Simulation summary

| Compound | Symmetry | expt. | Theory | Result |
|---|---|---|---|---|
| CaMgPt intermetallic | Pnma, No. 62 | - | r2SCAN meta-GGA | V/N 21.6 Å³/atom |
| SrSb4 | Im-3m | - | r2SCAN+rVV10 | magnetization M 0.00 μB/atom |
| LiAuF₂ (lithium gold fluoride) | R3̄m, No. 166 | - | r2SCAN meta-GGA | magnetization M 0.00 μB/atom |
| Cs₂GeF₆ (cesium hexafluorogermanate) | Fm3̄m, No. 225 | - | DD-r2SCANH with spin-orbit coupling | calculated VBM–CBM gap 12.73 eV |
| Hg₂Mo₂O₇ (mercury molybdenum oxide) | P1̄, No. 2 | - | r2SCAN meta-GGA | formation energy per atom -1.63 eV per atom |
| NaScSe2 | P3m1 | - | r2SCAN+rVV10 | V/N 25.1 Å³/atom |
| Hf2Ti4CN | Immm | - | r2SCAN meta-GGA | ΔE vs. competing phases 38 meV per atom; Fermi-level density of states 0.61 per eV per atom |
| NaCa₃Ag₂P₃ (sodium calcium silver phosphide) | Amm2, No. 38 | - | r2SCAN meta-GGA | electron density-of-states effective mass 0.17 m₀; smallest principal value of the conduction-band effective mass tensor 0.15 m₀; m*e along the heaviest axis 0.25 m₀; energy of the next band above the CBM at the same k-point, relative to the CBM 0.66 eV; m*_DOS,h 0.39 m₀; hole effective mass in the lightest direction 0.12 m₀ |
| NaLi₂BN₂ | I4mm, No. 107 | - | r2SCAN meta-GGA | calculated smallest direct gap 3.18 eV |
| ordered Cs₀.₅Na₀.₅As | P2₁2₁2₁, No. 19 | - | r2SCAN meta-GGA | V/N 33.4 Å³/atom |
| orthorhombic barium fluoride | - | BaF2 (Fm-3m): volume 19.86 Å³/atom (diffraction) | r2SCAN meta-GGA | V/N 17.9 Å³/atom |
| Hf₂CS | R3̄m, No. 166 | - | r2SCAN meta-GGA | magnetization M 0.00 μB/atom |
| CsIn3Bi | P4/nmm | - | r2SCAN+rVV10 | V/N 34.0 Å³/atom |
| Zn2GaSbO6 | R3 | - | HSE06 hybrid DFT | V/N 10.4 Å³/atom |
| Zr₂AlC MAX phase | P6₃/mmc, No. 194 | - | r2SCAN meta-GGA | calculated VBM–CBM gap 0.00 eV |
| B1 lanthanum arsenide | - | bulk modulus 92 GPa | PBEsol, Reuss's bound at 300 K | bulk modulus in the Reuss approximation at 300 K calculated with the PBEsol functional 68.8 GPa |